Benchmark for C8H8ClNO6 (P-1)

Volume: calculated: r²SCAN+rVV10 9.67 Å³/atom; PET-MAD-S 1.6+D3(BJ) (machine-learned potential) 9.932 Å³/atom; HSE06+D3 10.07 Å³/atom; rVV10 9.928 Å³/atom; r²SCAN+D3(BJ) 9.82 Å³/atom | expt.: 10.37 Å³/atom (223 K, diffraction)